Simulation summary

We ran PET-MAD-S 1.6 (machine-learned potential) on Ba4Nb2O9 (P63/m) (+0.8% biaxial strain in the (0001) plane) and found that its V/N is 17.8 A^3/atom.
When Ni₆GeSi₅ (Pmm2) (-3.6% biaxial strain parallel to (001)) is calculated with GFN1-xTB (tight binding) (remark: doubtful: it relaxed to a cell whose proportions differ from the given one's by over 8%), the V/N is 12.8 A^3/atom.
We ran rev-vdW-DF2 on 2H-MoTe₂ (P6₃/mmc) and found that its V/N is 25.3 A^3/atom. Experiment gives it a volume of 24.96 Å³/atom (diffraction).
When HfVN2 (R-3m) is calculated with PBEsol, the V/N is 9.9 A^3/atom.
When Ge₅Sn₃ (P3m1) is calculated with PBE, the V/N is 28.4 A^3/atom.
When Fe4GeSi3 (R3) (+3% biaxial strain in the (0001) plane) is calculated with PBE, the V/N is 12.0 A^3/atom.
We ran r2SCAN on CaF2-type NiSi₂ and found that its V/N is 13.0 A^3/atom. Measurements on NiSi2 (Fm-3m) find a volume of 13.17 Å³/atom (diffraction).
We ran PBEsol on AgCuSn (P3m1) and found that its V/N is 17.8 A^3/atom.
When RuCuCo (P3m1) is calculated with PBEsol, the V/N is 11.9 A^3/atom.
We ran PBE+D3 on Te-I (uniaxial strain ∥ [11̄00]: +2%) and found that its V/N is 34.0 A^3/atom. Measurements on unstrained Te (P3221) find a volume of 33.77 Å³/atom (diffraction).
When Sr₂HfSnO₆ (I4/m) is calculated with SevenNet-0 (machine-learned potential), the V/N is 13.8 A^3/atom.
When tetragonal spinel LiZnNbO₄ (P4₃22) is calculated with PBE, the V/N is 11.4 A^3/atom. Experimentally, it has a volume of 11.09 Å³/atom (diffraction).
When Ta3VS10 (Pmm2) (at 4 GPa) is calculated with PBE, the V/N is 21.1 A^3/atom.
When AuScPb2 (Fm-3m) is calculated with PBEsol, the V/N is 23.3 A^3/atom.
When SnGeO₄ (P2/c) (-1.2% biaxial strain parallel to (100)) is calculated with PBEsol, the V/N is 10.4 A^3/atom.
We ran GFN1-xTB (tight binding) on cubic BAs (F-43m) and found that its V/N is 13.1 A^3/atom. Experimentally, it has a volume of 13.63 Å³/atom (diffraction).
When HgSe (P3₂21) is calculated with LDA, the V/N is 24.1 A^3/atom. Experimentally, HgSe (F-43m) has a volume of 28.15 Å³/atom (diffraction).
When VNbMo2 (P2/m) is calculated with PBEsol, the V/N is 15.2 A^3/atom.
We ran GFN1-xTB (tight binding) on SnGeBi4Te8 (C2/m) (remark: doubtful: it relaxed to a cell whose proportions differ from the given one's by over 8%) and found that its V/N is 27.8 A^3/atom.
We ran PBE+D3(BJ) on AlBN₂ (Amm2) (under 2 GPa) and found that its V/N is 10.2 A^3/atom.
We ran MACE-MPA-0 (machine-learned potential) on Mg2Cd3O5 (I-4m2) and found that its V/N is 14.9 A^3/atom.
We ran PET-OMat-S (machine-learned potential) on Ru₃Ni₅Ge₂Si₂ (P3m1) and found that its V/N is 12.3 A^3/atom.
When Sr3SiSe (P3m1) is calculated with PET-OMat-S (machine-learned potential), the V/N is 35.5 A^3/atom.
We ran LDA on CuZnO₂ (P4̄m2) (+2% biaxial strain parallel to (001)) and found that its V/N is 11.1 A^3/atom.